Formula; Space group; Theory; Remark; Result; measured
eitelite Na2Mg(CO3)2; -; r2SCANh; -; "a-axis length 4.915 Å; c-axis length 16.234 Å"; a = 4.938, c = 16.388 Å (298 K, synchrotron powder XRD)
monazite NdPO4; -; PBE; -; ε(0) 12.1; static permittivity = 10.3 (ceramic, microwave frequency)
KBH4; P42/nmc, tetragonal; PBE+D3; -; atomic volume 11.7 Å3/atom; volume = 12.01 Å³/atom (diffraction)
tetragonal BaC2; I4/mmm; revPBE+D3; -; theoretical direct gap E_g^dir 2.39 eV; -
Ca2N; R-3m, rhombohedral; PBE; -; atomic volume 24.1 Å3/atom; volume = 24.02 Å³/atom (298 K, diffraction)
monoclinic CuF2; -; RPBE; -; spin moment at the Cu site 0.63 μB; ordered moment = 0.75 μB (monoclinic distorted rutile, for Cu, neutron powder diffraction)
Ni3B; Pnma, orthorhombic; r2SCAN+rVV10; -; atomic volume 9.1 Å3/atom; volume = 9.48 Å³/atom (293 K, diffraction)
Li2GeO3; Cmc21; r2SCAN+D4; the highest of several in any direction; longitudinal optical phonon frequency at the Γ point 908 cm⁻¹; -
kieserite-type FeSO4·H2O; -; LAK; -; "a-axis length 7.130 Å; b 7.507 Å; c-axis length 7.637 Å; angle between the a and c axes 116.17 degrees"; a = 7.04, b = 7.576, c = 7.745 Å (single crystal, 113 K, single-crystal XRD, on the paper's own axes)
sphalerite-type CuF; -; vdW-DF3-opt2; -; formation energy from the elements -0.86 eV atom⁻¹; -
V2CAs; P63/mmc; r2SCAN; -; "a-axis length 3.110 Å; c-axis length 11.243 Å"; a = 3.111, c = 11.39 Å (293 K, powder XRD)
H3PO4; P21/c, monoclinic; B3LYP; -; "a-axis length 6.004 Å; b 4.855 Å; c-axis length 12.862 Å; angle between the a and c axes 96.77 degrees"; -
sigma-Ta2Al; -; r2SCAN; -; "a-axis length 9.904 Å; c-axis length 5.188 Å"; a = 9.828, c = 5.232 Å (Nb2Al type)
orthorhombic SiSe2; -; PBE+D3; -; formation energy from the elements -0.39 eV atom⁻¹; formation enthalpy = -180 kJ/mol (298 K, thermochemical tables)
tetragonal TiBe12; -; rVV10; -; net spin moment 0.00 μB per atom; -
UB2; P6/mmm, hexagonal; PBEsol; -; net spin moment 0.00 μB per atom; -
calcite-type GaBO3; -; LDA; -; formation energy from the elements -2.46 eV atom⁻¹; -
AlO(OH); Pmn21, orthorhombic; r2SCANh; -; bulk modulus B 175 GPa; bulk modulus = 162.9 GPa (single crystal, Brillouin scattering)
PbBrF; P4/nmm; revTPSS, Reuss's bound, as under hydrostatic pressure; -; bulk modulus B 41 GPa; -
rock-salt KBr; Fm-3m, cubic; r2SCAN0; -; electronic dielectric constant 2.37; electronic permittivity = 2.3
TiNiSb; F-43m; optB88-vdW; -; spin moment at the Ti site 0.00 μB; -
rock-salt PbTe; Fm-3m; B3LYP; negative for an imaginary frequency, so the structure is unstable in this method; TO(Γ) frequency -46.7 cm⁻¹; zone-centre TO phonon = 32 cm⁻¹
MgZn2-type ScOs2; -; PBEsol; -; net spin moment 0.00 μB per atom; -
zero-dimensional perovskite Cs4PbBr6; R-3c, rhombohedral; revPBE+D3; -; atomic volume 44.3 Å3/atom; volume = 42.74 Å³/atom (293 K, diffraction)